Simulation summary

Within DFT-PBE, CoPt2NiAl4 (Amm2) (under +1.5% of biaxial strain in the (001) plane (on the ordered crystal's own axes)) is found to have a near-Fermi-level density of states (DOS, window half-width ≈ 0.4 eV) of 0.492 states/eV per atom.
Within DFT-PBEsol, the (010) surface plane of CoAs (cobalt arsenide) (Pnma) (slab thickness = 6.9 Å) is found to have a near-Fermi-level density of states (DOS, window half-width ≈ 0.4 eV) of 0.859 states/eV per atom.
Within PBE+D3(BJ), a neutral missing Pb atom in Pb12Ca3Sr (Im-3m) (periodic cell with 32 atoms) (remark: doubtful) is found to have a near-Fermi-level density of states (DOS, window half-width ≈ 0.4 eV) of 0.535 states/eV per atom.
Neutral antisite Mo on the W sublattice in MoW (P4/mmm) (+0.75% biaxial strain in the (001) plane, 32-atom supercell) was studied in DFT (LDA), where its near-Fermi-level density of states (DOS, window half-width ≈ 0.4 eV) equals 0.573 states/eV per atom.
Nb3TaN4Br4 (P3m1) was studied in DFT (LDA), where its near-Fermi-level density of states (DOS, window half-width ≈ 0.4 eV) equals 0.440 states/eV per atom and its ΔH_mix relative to NbNBr (P3m1) and TaNBr (P3m1) equals -8.630 meV/atom.
Zn incorporated on the Co sublattice in fluorite-type cobalt disilicide (1/8 substitution) was studied in DFT (r2SCAN), where its near-Fermi-level density of states (DOS, window half-width ≈ 0.4 eV) equals 0.221 states/eV per atom.
A neutral missing S atom (next to 3 Sc) in VScS2Se2 (P3m1) (periodic cell with 24 atoms) was studied in DFT (LDA), where its near-Fermi-level density of states (DOS, window half-width ≈ 0.4 eV) equals 0.495 states/eV per atom, its spin polarisation in the vicinity of the Fermi level equals -10.55 %, its total magnetic moment per cell equals 3.066 μ_B and its maximum atom-resolved spin moment equals 0.957 μ_B.
Within DFT-PBE, B incorporated on the C sublattice in Si7C (P-43m) (1/4 substitution) (remark: doubtful) is found to have a near-Fermi-level density of states (DOS, window half-width ≈ 0.4 eV) of 0.141 states/eV per atom.
MnCo3 (Pm-3m) was studied in DFT-PBE (remark: doubtful: the run may have ended in a false, metastable or unconverged electronic or spin state), where its near-Fermi-level density of states (DOS, window half-width ≈ 0.4 eV) equals 1.883 states/eV per atom, its maximum atom-resolved spin moment equals 0.009 μ_B and its enthalpy of mixing ΔH_mix with respect to pure Fm-3m manganese and Fm-3m cobalt equals 131.4 meV/atom. In the lab, Co0.75Mn0.25 (alloy, Fm-3m) shows an ordered moment of 0.6 μB (for Co, average moment).
Within DFT (r2SCAN), TiAl3 (titanium trialuminide) (Cmmm) is found to have a near-Fermi-level density of states (DOS, window half-width ≈ 0.4 eV) of 0.512 states/eV per atom.
SnWMoTiS8 (P-1) was studied in DFT (LDA), where its near-Fermi-level density of states (DOS, window half-width ≈ 0.4 eV) equals 0.465 states/eV per atom.
Within DFT-PBE, La incorporated on the Ba sublattice in NbTiBa2O6 (P4/mmm) (1/6 substitution) is found to have a near-Fermi-level density of states (DOS, window half-width ≈ 0.4 eV) of 0.252 states/eV per atom.